DFT results

MACE-MPA-0 (machine-learned potential) predicts that trigonal HfSiCSn (P3m1) has a lowest zone-center optical phonon frequency (negative if imaginary) of -63.51 cm⁻¹. DFT-LDA gives orthorhombic Cr$_2$OSI$_2$ (Pmm2) (under an applied pressure of 1 GPa) a highest spin magnetic moment among all atomic sites of 3.224 μB. HSE06@PBE gives rhombohedral ordered Si$_{0.5}$Ge$_{0.5}$ (R$\bar{3}$m) (+3% [11$\bar{2}$0] uniaxial strain, lateral dimensions fixed) a computed lowest direct bandgap of 0.791 eV. DFT-LDA predicts that trigonal ScGe$_2$SbTe$_5$ (P3m1) (remark: doubtful: the gap is so narrow that the bands may be inverted) has an average electron effective mass of 0.18 m₀. MACE-MPA-0 (machine-learned potential) gives tetragonal NbZrF$_6$ (I4/mmm) (at the lattice parameters of ZrVF$_6$) an elastic constant C$_{11}$ of 263.6 GPa, an elastic constant C$_{12}$ of 32.57 GPa and an elastic constant C$_{44}$ of -17.23 GPa. r2SCAN meta-GGA gives tetragonal CdSnO$_2$ (P4mm) (at the lattice parameters of SnMgO$_2$) an average electron effective mass of 0.35 m₀. PBE+D3 gives AlAs (-3% equibiaxial strain in (001), other strain components zero) a computed electronic band gap of 1.34 eV. In the lab, unstrained AlAs (F-43m) shows a band gap of 2.16 eV (298 K). SevenNet-l3i5 (machine-learned potential) gives GaAlP2 (R3m) a volume of 20.8 A^3/atom. PET-OMat-S (machine-learned potential) gives WC-type MoN (P-6m2) (-3% biaxial strain in the (0001) plane) a strain energy E$_s$ of 33.71 meV per atom and an average of the two in-plane principal stresses (tension taken as positive) of -19.13 GPa. DFT (PBE) gives tetragonal ReK$_2$F$_4$Cl$_2$ (P4/mmm) (under an applied pressure of 4.5 GPa) a spin polarization near the Fermi level of -8.00 % and a highest spin magnetic moment among all atomic sites of 2.175 μB. DFT-LDA predicts that tetragonal Au$_2$Lu (I4/mmm) has a density of electronic states g(E) within roughly 0.2 eV on either side of the Fermi level of 0.308 states/eV per atom and a Fermi velocity averaged over the Fermi surface of 7.392 10⁵ m/s. DFT (PBEsol) gives trigonal BeMgO$_2$ (P3m1) a lowest zone-center optical phonon frequency (negative if imaginary) of 220.0 cm⁻¹, a direction-averaged optical dielectric constant of 3.128, an isotropically averaged refractive index n(λ → ∞) of 1.769 and a signed birefringence (n$_ε$ − n$_ω$) of -0.009. DFT-LDA predicts that tetragonal InAuO$_2$ (P4mm) has a density of electronic states g(E) within roughly 0.2 eV on either side of the Fermi level of 0.610 states/eV per atom and a Fermi velocity averaged over the Fermi surface of 2.233 10⁵ m/s. AM05 gives cubic Mn$_2$LiS$_4$ (Fd$\bar{3}$m) (uniaxially strained by -2.25% along [110]) a highest spin magnetic moment among all atomic sites of 2.493 μB, a strain energy E$_s$ of 2.006 meV per atom and a longitudinal stress in uniaxial tension (+) or compression (−) of -1.672 GPa. DFT (PBE) predicts that orthorhombic Zr$_2$GeSiTe$_8$ (Pmmm) has a formation energy from the elements of -0.23 eV atom⁻¹. PBE+D3 predicts that rocksalt LiBr has a volume of 20.0 A^3/atom. In the lab, it shows a volume of 20.81 Å³/atom (diffraction). DFT (PBEsol) gives tetragonal Sr$_2$NaSiI (P4mm) (+2% [001] uniaxial strain, lateral dimensions fixed) a mean NN distance of 3.036 angstrom, a minimum first-shell coordination distance d$_{min}$ of Sr of 3.061 angstrom and a longest Sr bond length in the first coordination shell of 3.411 angstrom. optB88-vdW gives cubic Ta$_2$LiCsO$_6$ (Fm$\bar{3}$m) (remark: doubtful: it includes the strain energy of another functional's geometry) a formation energy from the elements of -2.80 eV atom⁻¹. PBE0@PBE predicts that orthorhombic SnHf$_2$GeO$_8$ (Cmmm) has a computed lowest direct bandgap of 4.557 eV. DFT (PBEsol) predicts that a sheet of NbSSe (on the lattice of MoSSe) (remark: doubtful) has a workfunction of 5.78 eV. DFT (PBEsol) predicts that orthorhombic Sn$_2$ZrHfPb$_4$O$_{12}$ (Amm2) (under biaxial strain of -0.5% in the (100) plane) has an average electron effective mass of 0.34 m₀. DFT-LDA predicts that trigonal Hg$_3$S$_2$Se (P3m1) has a lowest zone-center optical phonon frequency (negative if imaginary) of 20.71 cm⁻¹. r2SCAN meta-GGA predicts that matlockite-type BaFCl (uniaxially strained by +0.5% along [110]) has a computed lowest direct bandgap of 5.998 eV. DFT (PBE) gives trigonal Pb$_2$GeSe$_3$ (P$\bar{3}$m1) (P$\bar{3}$m1 configuration, 33% heteroatomic pairs) a volume of 27.4 A^3/atom.